DFT results

According to r2SCAN, RuMo₄ (C2/m, no. 12) has a volume per atom of 15.3 Å³ per atom.
According to r²SCAN+U, BaSr7MnFe7O24 (R3m) has a Bader partial charge averaged over Ba sites of 1.57 e, a Bader partial charge averaged over Sr sites of 1.63 e, a Bader partial charge averaged over Mn sites of 1.97 e, a Bader partial charge averaged over Fe sites of 1.96 e and a Bader partial charge averaged over O sites of -1.20 e.
At the r2SCAN level, InAuZr₂ (Pmmm, no. 47) shows an average Bader volume of Zr of 16.5 Å³, an average Bader volume of Au of 25.9 Å³ and an average Bader volume of In of 24.2 Å³.
At the r2SCAN level, silver antimonate (C2/m, no. 12) shows a calculated smallest direct gap including spin–orbit coupling (SOC) of 0.63 eV. Measurements on AgSbO3 (Fd-3m) find an optical gap of 2.3 eV (at room temperature, by spectroscopic ellipsometry, on a polished pressed pellet).